DFT results

hcp Ag [No. 194], +3% uniaxial strain along [1-100] by GGA-PBEsol → volume 16.9 A^3/atom [experiment: unstrained Ag (P63/mmc): volume = 17.81 Å³/atom (diffraction)]
NaCl-type SnAs by PET-OMAD-S (machine-learned potential) → volume 23.3 A^3/atom